Computed values

As measured, unstrained CsCl (Pm-3m) has an electronic permittivity of 2.67. RPBE predicts that rocksalt cesium chloride (space group Fm-3m) ([110] axis strained uniaxially by +2%) has a lowest optical phonon frequency at Γ (imaginary shown as negative) of 65.77 cm⁻¹ and a mean high-frequency relative permittivity of 2.199. GFN1-xTB (tight binding) gives fluorite-type CoSi2 (space group Fm-3m) (at 15 GPa) a lowest optical phonon frequency at Γ (imaginary shown as negative) of 380.7 cm⁻¹. PET-OMat-S (machine-learned potential) gives Zr3Co3Ge2Si (space group P-6) a lowest optical phonon frequency at Γ (imaginary shown as negative) of 63.79 cm⁻¹. PET-OMat-S (machine-learned potential) gives Ti3SiGe4 (space group P-43m) a lowest optical phonon frequency at Γ (imaginary shown as negative) of -53.31 cm⁻¹.